{"formula": "Zn₃AuTi₄", "sg": "P4/mmm, #123", "xc": "r2SCAN meta-GGA", "ΔH_f [eV/atom]": -0.3}
{"formula": "Al₃As₂Sb", "sg": "P31m, #157", "xc": "PET-OMat-S+D3(BJ) (machine-learned potential)", "ΔH_f [eV/atom]": -0.3}
{"formula": "ZnMg₂Te₃", "sg": "Immm, #71", "xc": "OFR2", "remark": "doubtful: it includes the strain energy of another functional's geometry", "ΔH_f [eV/atom]": -0.6}
{"formula": "TiCdRb₂O₄", "sg": "I4̄, #82", "xc": "HSE06 hybrid DFT", "ΔH_f [eV/atom]": -2.1}
{"formula": "GaBa₃O", "sg": "Pm3̄m, #221", "xc": "MACE-MPA-0 (machine-learned potential)", "ΔH_f [eV/atom]": -1.2}
{"formula": "GaNi₂Mn", "sg": "P4/mmm, #123", "xc": "HSE06 hybrid DFT", "remark": "doubtful: it includes the strain energy of another functional's geometry", "ΔH_f [eV/atom]": -0.4, "expt.": "GaNi2Mn (Fm-3m): formation enthalpy -119.2 kJ/mol (298 K, direct reaction calorimetry)"}
{"formula": "K₂MgSiTeSe₃", "sg": "Cm, #8", "xc": "HSE06 hybrid DFT", "remark": "doubtful: it includes the strain energy of another functional's geometry", "ΔH_f [eV/atom]": -1.1}
{"formula": "ordered Mg₀.₂Cd₀.₄Zn₀.₄O", "sg": "C222₁, #20", "xc": "MACE-MPA-0 (machine-learned potential)", "ΔH_f [eV/atom]": -1.6}
{"formula": "La6In3PSe2", "sg": "C2/m", "xc": "GGA-PBEsol", "ΔH_f [eV/atom]": -1.1}
{"formula": "W2GaC", "sg": "R3m", "xc": "HSE06 hybrid DFT", "ΔH_f [eV/atom]": 0.1}
{"formula": "MgPb₅Se₃Te₃", "sg": "P3m1, #156", "xc": "MACE-MPA-0 (machine-learned potential)", "ΔH_f [eV/atom]": -0.6}
{"formula": "B2 RuV", "case": "initialized in the CsCl-type phase", "xc": "GGA-PBEsol", "ΔH_f [eV/atom]": -0.2}
{"formula": "Zr5MnSb3", "sg": "P63/mcm", "case": "spins ferromagnetic", "xc": "MS-B86bl", "remark": "doubtful: it includes the strain energy of another functional's geometry", "ΔH_f [eV/atom]": -0.7}
{"formula": "Ba₂OSe", "sg": "P4/nmm, #129", "xc": "GGA-PBEsol", "ΔH_f [eV/atom]": -2.3}
{"formula": "TaNaAgLiTe₄", "sg": "P222, #16", "xc": "r2SCAN meta-GGA", "ΔH_f [eV/atom]": -0.6}
{"formula": "Al₅PtCo₄", "sg": "P4/mmm, #123", "xc": "MACE-MPA-0 (machine-learned potential)", "ΔH_f [eV/atom]": -0.7}